Compound	Symmetry	System	Theory	Remark	Result	experiment
NbOsAs	F-43m	-	HSE06	-	atomic volume 17.6 Å^3/atom	-
S	P3_221	under uniaxial strain of -0.75% in the [0001] direction	LDA	doubtful: it relaxed to a cell whose proportions differ from the given one's by over 8%	atomic volume 21.1 Å^3/atom	unstrained S (Fddd): volume 25.78 Å³/atom (diffraction)
Sr3Mg2Cu2As4	P-3m1	-	PBEsol	-	ΘD (elastic) 339.0 K	-
BaBe2P2	I4/mmm	-	mBEEF	-	calculated lowest direct bandgap 0.865 eV	-
Ba2SrH3O3Br3	R3	under uniaxial strain of +1% in the [11-20] direction	HSE06+BSE	-	real part of the complex refractive index at 589 nm with excitonic effects 1.917	-
ordered SnS0.25Se0.75	R-3m	uniaxial strain ∥ [1-100]: -3.6%, transverse dimensions constant	PBEsol	without LO-TO splitting	maximum zone-center phonon frequency (no LO-TO splitting) 214 1/cm	-
Ba2MgTeO6	Fm-3m	-	LDA	-	atomic volume 12.9 Å^3/atom	-
Ti3WRu4	P4/mmm	-	optB88-vdW	-	DOS within ~0.2 eV of EF 0.624 states/eV per atom	-
K2Na2HgAs2	R-3m	-	PET-MAD-S 1.6 (machine-learned potential)	without LO-TO splitting	maximum zone-center phonon frequency (no LO-TO splitting) 239 1/cm	-
CaMgAgAuCd	C222_1	-	r2SCAN	-	E_form -0.41 eV atom⁻¹	-
ordered Ca2SiSe3.5S0.5	Pm	-0.8% biaxial strain parallel to (100)	PBEsol	-	ΔE vs. the undeformed cell 0.648 meV/atom; mean in-plane stress σ∥ (positive = tensile) -0.535 GPa	-
ordered MgSn0.5Si0.5As2	I-4	-	CAM-B3LYP	-	bulk elastic modulus 62 GPa	-
MoCu3	P4/mmm	-	PBEsol	-	atomic volume 12.3 Å^3/atom	-
TaZn2Sb	I-4m2	-	HSE06	-	DOS within ~0.2 eV of EF 0.105 states/eV per atom	-
MoAlB4	P6/mmm	-	r2SCAN	-	E_form -0.17 eV atom⁻¹	-
YTi2Rh3	P4/mmm	lattice fixed to that of YHf2Rh3	LDA	doubtful	DOS within ~0.2 eV of EF 0.861 states/eV per atom	-
CdIn2SiO6	R-3	-	HSE06	-	calculated band gap 2.77 eV	-
CoPtAl5	Cm	-	MACE-MPA-0 (machine-learned potential)	-	VRH shear modulus G 40.22 GPa; Young's modulus (Voigt–Reuss–Hill average) 108.4 GPa; ν_VRH 0.347; aggregate compressional wave velocity VP 5.198 km s⁻¹; transverse acoustic velocity vT in polycrystalline form 2.513 km s⁻¹; ΘD (elastic) 345.0 K	-
Ge2Si3C3	Pm	-	LDA (VWN)	-	DOS within ~0.2 eV of EF 0.169 states/eV per atom	-
AgCu2	P6_3/mmc	-	r2SCAN	-	c-axis resistivity scaling figure of merit (ρ0λ) 8.575 10⁻¹⁶ Ω m²	-
VZn5	P2/m	lattice fixed to that of ZrZn5	HSE06	without LO-TO splitting	maximum zone-center phonon frequency (no LO-TO splitting) 205 1/cm	-
Al3Ga2PAs4	Imm2	-	PBEsol	-	atomic volume 22.3 Å^3/atom	-
ZrNbN2	C2/m	-	SevenNet-0 (machine-learned potential)	-	atomic volume 11.8 Å^3/atom	-
PrSeF	P4/nmm	on the lattice of PrSF	SevenNet-l3i5 (machine-learned potential)	without LO-TO splitting	maximum zone-center phonon frequency (no LO-TO splitting) 318 1/cm	-
Sc3P2Se	Immm	-	PBEsol	-	DOS within ~0.2 eV of EF 0.286 states/eV per atom; VRH shear modulus G 68.16 GPa; Young's modulus (Voigt–Reuss–Hill average) 166.7 GPa; ν_VRH 0.223; aggregate compressional wave velocity VP 6.821 km s⁻¹; transverse acoustic velocity vT in polycrystalline form 4.074 km s⁻¹	-
Ag2HgSnS3Se	Cm	+2% uniaxial strain along [010], other dimensions held	r2SCAN	-	lowest zone-center optical phonon frequency (negative if imaginary) 21.06 1/cm	-
CaPtAl	P4/nmm	-	r²SCAN+SOC	-	atomic volume 20.9 Å^3/atom	CaPtAl (Pnma): volume 19.82 Å³/atom (293 K, diffraction)
ordered Sc0.4Ga0.4In0.2N	Immm	-	PBE0	-	atomic volume 10.8 Å^3/atom	-
Sc3Ti3Ru2Al4	I4/mmm	+2.25% shear strain between [100] and [001]	r2SCAN	without LO-TO splitting	maximum zone-center phonon frequency (no LO-TO splitting) 363 1/cm	-
ordered MgMnSi0.5Ge0.5	Imma	-	HSE06	not the ground state	DOS within ~0.4 eV of EF 0.276 states/eV per atom; spin polarization near EF -16.77 %; highest Γ-point phonon frequency of the simulation cell 314.8 1/cm; largest local magnetic moment (spin contribution) 4.191 μ_B; mixing energy relative to MgMnSi and MgMnGe in the P4/nmm structure 1.319 meV/atom	-
OsRuAs4	P2/m	-	r2SCAN	-	calculated lowest direct bandgap 1.010 eV	-
CuAsS	P-3m1	-2.4% biaxial strain in the (10-10) plane	LDA	-	DOS within ~0.2 eV of EF 0.244 states/eV per atom; ΔE vs. the undeformed cell 8.037 meV/atom; mean in-plane stress σ∥ (positive = tensile) -3.137 GPa	-